First-principles data

At the HSEsol level, Ra$_2$SnBr$_3$Cl$_3$ [P2$_1$/c] shows a calculated band gap of 4.28 eV. According to HSE06+D3, LaBi$_2$O$_4$I [P4/mmm] has a calculated band gap of 2.09 eV. According to HSE06, LiBePS$_4$ [P$\bar{4}$2c] has a calculated band gap of 3.27 eV. According to HSE06, ZnBe2CrN4 [I-4] has a calculated band gap of 2.11 eV. At the HSE06 level, AgBiP$_2$S$_6$ [P$\bar{1}$] shows a calculated band gap of 1.91 eV. Experiment gives it a band gap of 1.7 eV (powder, 295 K, diffuse reflectance). At the HSE06 level, Na$_5$(CN)(CN$_2$)$_2$ [I4mm] shows a calculated band gap of 4.61 eV. According to r2SCAN+rVV10, MnGa$_2$F$_8$ [P$\bar{1}$] has a calculated band gap of 2.58 eV. According to HSE06, ZnTaO3F [Amm2] has a calculated band gap of 4.66 eV.